Calculations on Cs2CuInCl6 (Fm-3m) with r2SCAN+rVV10 yield an atomic volume of 26.1 Å^3/atom.

Calculations on CuMnCr2O6 (P1) with DFT (r2SCAN) yield a decomposition energy ΔEd (compound minus competing phases) of 27 meV atom⁻¹.

With DFT-PBE, we obtain for W2UPaB6 (P-6m2, no. 187) an atomic volume of 12.0 Å^3/atom.

With r2SCAN+U, we obtain for Cr4Mn3O12 (R3c, no. 161) a density ρ of 4.98 g/cm^3.

With r2SCAN+rVV10, we obtain for hafnium trifluoride (Pm-3m, no. 221) a theoretical E_gap of 0.00 eV.

With r2SCAN+U+rVV10, we obtain for MnLaBaO4 (I4mm, no. 107) (remark: the magnetic order is undecided) a largest atom-resolved magnetic moment of 3.40 Bohr magnetons, a magnetization of 0.47 T, an absolute spin polarisation at the Fermi level of 100 % and a ferromagnetic stabilization energy relative to the lowest competing magnetic order of 3 meV per magnetic atom.

With DFT (r2SCAN), we obtain for Gd3CON (P3m1, no. 156) (remark: the magnetic order is undecided) a largest atom-resolved magnetic moment of 6.95 Bohr magnetons, a magnetization of 2.57 T, an absolute spin polarisation at the Fermi level of 100 % and a ferromagnetic stabilization energy relative to the lowest competing magnetic order of 0.0 meV per magnetic atom.

Calculations on AgYSi (P-62m, no. 189) with DFT (r2SCAN) yield a rigidity modulus of 60 GPa and a Young's modulus E of 148 GPa.

Experiment gives AgCuS (Pmc21) a volume of 17.58 Å³/atom (13 K, diffraction). Calculations on silver copper sulfide (P2_1/c, no. 14) with the learned potential PET-MAD, at its own relaxed structure and not DFT's yield an average atomic volume calculated with a machine-learning force field (MLFF) of 17.94 Å^3/atom, an energy of formation ΔEf from a machine-learned interatomic potential of -0.145 eV/atom and a machine-learning force field (MLFF) energy above rival phases of 37 meV atom⁻¹.

Calculations on MoCrLi2O4 (Imma, no. 74) with r2SCAN+U yield a largest atom-resolved magnetic moment of 2.45 Bohr magnetons, a magnetization of 0.00 T and a ferromagnetic stabilization energy relative to the lowest competing magnetic order of -150.8 meV per magnetic atom.

Calculations on PbAuK (P6_3/mmc, no. 194) with DFT (r2SCAN) yield a magnetic moment of 0.00 μB per atom.

With DFT (r2SCAN), we obtain for Tl4BaK (P-6m2, no. 187) a magnetic moment of 0.00 μB per atom.

Calculations on Mn2Ca2SrO7 (I4/mmm, no. 139) with DFT (r2SCAN) yield a density ρ of 4.78 g/cm^3, a decomposition energy ΔEd (compound minus competing phases) of 12 meV atom⁻¹ and a crystal binding energy relative to isolated atoms of 5.42 eV/atom.

Calculations on BaVO3 (Cmc21) with r2SCAN+U (remark: the magnetic order is undecided) yield a magnetic moment of 0.20 μB per atom.

With r2SCAN+U, we obtain for K2Mn3V2O8(CO3) (P63/m) a heat of formation of -2.25 eV/atom.

Calculations on Au2TmEr (Fm-3m, no. 225) with DFT-PBE (remark: 4f moments left out) yield a magnetic moment of 0.00 μB per atom.

Calculations on Sn5GaMn6Sc (P6mm, no. 183) with DFT (r2SCAN) yield a largest atom-resolved magnetic moment of 3.71 Bohr magnetons, a magnetization of 0.98 T, an absolute spin polarisation at the Fermi level of 49 % and a ferromagnetic stabilization energy relative to the lowest competing magnetic order of 6 meV per magnetic atom.

With DFT (r2SCAN), we obtain for Be2Eu2AsP (P-6m2, no. 187) a largest atom-resolved magnetic moment of 6.88 Bohr magnetons, a magnetization of 1.56 T, an absolute spin polarisation at the Fermi level of 5 % and a ferromagnetic stabilization energy relative to the lowest competing magnetic order of 5 meV per magnetic atom.

Calculations on Ga2HgZrLu (P4/mbm, no. 127) (spin-restricted) with DFT (r2SCAN) yield a theoretical E_gap of 0.00 eV.

Calculations on Au2CaSrSi2 (P-6m2, no. 187) with DFT (r2SCAN) yield a magnetic moment of 0.00 μB per atom.

With r2SCAN+rVV10, we obtain for disilyl telluride (P-1, no. 2) an atomic volume of 15.4 Å^3/atom.

Calculations on NaNiO2 (C2/c) with r2SCAN+U yield a current spin polarization along the optimal direction of 0.0 %, a largest altermagnetic splitting between spin-up and spin-down bands of 0.00 eV, an average altermagnetic spin splitting of 0.000 eV and a stabilization energy of the best altermagnetic state over the best non-altermagnetic state of -1.0 meV per magnetic atom.

With r2SCAN+U, we obtain for Mo6Cs2O19 (Fm-3m, no. 225) a heat of formation of -1.98 eV/atom.

Calculations on chalcopyrite NaPN2 (I-42d) with DFT-PBE yield a bulk modulus B of 130 GPa.

Calculations on CoWN2 (P63/mmc) with DFT (r2SCAN) yield an atomic volume of 9.7 Å^3/atom.

Calculations on Mn3Si2O9H4 (P31m, no. 157) with r2SCAN+U+rVV10 yield a heat of formation of -2.07 eV/atom.

With DFT (r2SCAN), we obtain for Li3EuMoN4 (P-43m) a total density of states (TDOS) at EF of 0.87 per eV per atom.

With DFT (r2SCAN), we obtain for TcK6As4 (P6_3mc, no. 186) an atomic volume of 33.6 Å^3/atom.

With r2SCAN+rVV10, we obtain for LiEuGaF6 (P312) a density ρ of 4.83 g/cm^3, a decomposition energy ΔEd (compound minus competing phases) of 2 meV atom⁻¹ and a crystal binding energy relative to isolated atoms of 4.79 eV/atom.

Calculations on Gd3RbO4F2 (P2_1/m, no. 11) with hybrid DFT (HSE06) yield a largest atom-resolved magnetic moment of 6.89 Bohr magnetons, a magnetization of 0.00 T and a ferromagnetic stabilization energy relative to the lowest competing magnetic order of -2 meV per magnetic atom.

With DFT-PBE, we obtain for cubic Ti3Sb a density ρ of 6.20 g/cm^3, a decomposition energy ΔEd (compound minus competing phases) of -26 meV atom⁻¹, a crystal binding energy relative to isolated atoms of 5.01 eV/atom and a total density of states (TDOS) at EF of 1.83 per eV per atom.

When LiGaS2 (orthorhombic Pna21) is measured, the band gap is 4.15 eV (single crystal, optical absorption). Calculations on lithium thiogallate (I-42d, no. 122) with G0W0 with the Bethe-Salpeter equation (from r2SCAN) yield a theoretical G0W0+BSE optical gap of 4.74 eV, a G0W0-BSE energy of the first direct exciton of 4.74 eV and a theoretical exciton binding energy Eb accounted for in the optical band gap of 0.24 eV.